First-principles data

RbPaVO4 (No. 74) was studied in r2SCAN+U, where its electron mass (along b) equals 5.5 m_e and its electron mass (along a) equals 18 m_e.

Ba2MgPt4Zn3 (P-4m2) was studied in r2SCAN, where its wavelength (dip in reflectance) equals 480 nm and its reflectance (dip in reflectance) equals 40 %.

C6H6BFO2 (P21/c) was studied in r2SCAN+rVV10, where its bulk modulus equals 15 GPa.

Ti3TaAl2C2 (P3m1) was studied in r2SCAN, where its states at Fermi level with spin-orbit coupling equals 0.34 per eV per atom and its cohesive energy with spin-orbit coupling equals 6.25 eV/atom.

Within r2SCAN, Co2FeGe (P4/mmm) is found to have a net moment of 1.5 μB per atom. Experiment gives Co2FeGe (Fm-3m) a net moment of 1.44 μB/atom.

Within r2SCAN, SrCu4Bi (No. 216) is found to have an interband ε2 (3 eV) of 13 and an interband ε2 (5 eV) of 6.5.

Within r2SCAN+rVV10 shifted to the HSE06 gap, stannite Ag2CdGeSe4 (No. 121) is found to have a refractive index at 589 nm (across c) of 2.97 and a refractive index at 589 nm (along c) of 3.19.

Y5AlTe4 (I4/m) was studied in r2SCAN+rVV10, where its volume equals 29 Å³ per atom.

Within r2SCAN, SrMn2S4 (No. 43) is found to have an electron mass (along c) of 0.29 m_e, an electron mass (along a) of 0.85 m_e and an electron mass (along b) of 1.1 m_e.

Ni7Pd3 (No. 12) was studied in r2SCAN, where its mean Bader basin volume (Ni) equals 10.8 Å³ and its mean Bader basin volume (Pd) equals 14.7 Å³.

CaFeGaO4 (Cmcm) was studied in r2SCAN+U, where its net moment equals 0.0 μB per atom.

Within r2SCAN+U, Gd6PuO12 (R-3) is found to have a nearest neighbours (Pu–O) of 2.08 Å and a nearest neighbours (Gd–O) of 2.25 Å.